rock-salt lithium bromide by the RPA on formation and cohesion (on r²SCAN's orbitals) → RPA atomization energy per atom 3.08 eV per atom, RPA formation energy -1.784 eV per atom; vs experiment: cohesive energy 149 kcal/mol, formation enthalpy -350.2 kJ/mol (298 K, thermochemical tables)
sodium chloride (210) by r²SCAN → surface energy σ 0.32 J/m2; vs experiment: NaCl (Fm-3m): surface energy 0.3 J/m² (single crystal)
Zn2SiO5 (Imm2) by r²SCAN+rVV10 → formation energy -1.89 eV per atom
SnCo (P213) by GGA-PBEsol → formation energy 0.00 eV per atom; vs experiment: SnCo (P6/mmm): formation enthalpy -7 kcal/mol (298 K)
MnPt4Cu3 (I4/mmm) by r²SCAN → net magnetization 0.00 μB/atom
Mg2HgTe3 (Cc), (13-3) surface by r²SCAN → surface energy σ 0.30 J/m2
Ga2Fe6B (P-62m) by r²SCAN → incompressibility 161 GPa
Th2C2Sb (C2/c) by r²SCAN → incompressibility 94 GPa
half-Heusler magnesium silver antimonide by the relaxation of a second structure type (r²SCAN) → theoretical Kohn–Sham gap of the ZrBeSi-type polymorph relative to the original structure 0.00 eV, change in volume ΔV/V_0 upon adopting the ZrBeSi prototype structure -4.8 %
paracostibite cobalt antimony sulfide by r²SCAN → mass density 7.01 g/cm^3, energy above the lowest-energy combination of other phases -7 meV per atom, cohesive energy E_c 3.78 eV per atom; vs experiment: density 6.97 g/cm³ (pararammelsbergite type, 298 K, ordered, X-ray density)
Y2Cl3 (C2/m) by HSE → theoretical energy band gap 1.22 eV; vs experiment: optical gap 1.14 eV (at room temperature, from optical reflectance, on a pressed powder)
VPt4 (I4/m) by r²SCAN → largest atom-resolved magnetic moment 1.02 μ_B, J_s 0.00 T, abs(P(E_F)) 0.00 %, lowest energy among non-FM spin configurations, referenced to FM -11 meV per magnetic atom
Co5Mn6Ge (Cmmm) by r²SCAN → formation energy -0.19 eV per atom
FePd4Pt5 (Cmmm) by r²SCAN → formation energy -0.15 eV per atom
AlGeTe3 (P-31m) by r²SCAN+rVV10 → mean atomic volume 29.9 Å^3/atom
Hf3C2Sb (P63/mmc) by r²SCAN → net magnetization 0.00 μB/atom
Ti7Al2O15 (C2/m) by r²SCAN+DMFT at 600 K, paramagnetic → largest equal-time local moment along one axis in DMFT 1.31 μ_B, largest long-lived local moment along one axis in paramagnetic DMFT 0.54 μ_B, energy gap from paramagnetic DMFT 0.0 eV
Rh2NiV (R-3m) by PBEsol+DMFT at 600 K with a fixed double counting, paramagnetic → energy gap from paramagnetic DMFT 0.0 eV, mass renormalisation factor within DMFT 1.43, Sommerfeld constant per formula unit calculated within DMFT 11.2 mJ/(mol K²), largest equal-time local moment along one axis in DMFT 1.88 μ_B, largest long-lived local moment along one axis in paramagnetic DMFT 0.20 μ_B
Ag2HgGeO4 (Fmm2) by r²SCAN → mass density 7.50 g/cm^3, energy above the lowest-energy combination of other phases 70 meV per atom, DOS at the Fermi level 0.05 per eV per atom
boron oxide-II by r²SCAN → clamped-ion permittivity ε_∞ computed with the r2SCAN functional 2.89
Th2Cs2Se5 (Cmce) by r²SCAN+rVV10 → incompressibility 40 GPa
Ti3GeO8 (010) (Cmmm) by r²SCAN → surface energy σ 0.69 J/m2
Ag3K2RbP2 (R-3m) by r²SCAN+rVV10 → net magnetization 0.00 μB/atom
Fe2Bi5O12 (C2/m) by r²SCAN → formation energy -1.27 eV per atom